Calculated properties

When PrNi5 (P6/mmm) is measured, the Debye temperature is 230 K (hexagonal). With HSEsol, we obtain for PrNi5 in P6/mmm, No. 191 a TD of 327 K.
Experimentally, CuI (F-43m) has a Debye temperature of 181 K (zincblende). With HSEsol, we obtain for gamma-CuI a TD of 182 K.
As measured, PbTaSe2 (P-6m2) has a Debye temperature of 144 K (single crystal, calorimetric, low-temperature heat capacity). With HSE06+D3, we obtain for PbTaSe2 in P-6m2, No. 187 a TD of 182 K.
As measured, PbTe (Fm-3m) has a Debye temperature of 125 K (cubic, single crystal). Calculations on rock-salt PbTe in Fm-3m, No. 225 with r2SCAN0 yield a TD of 188 K.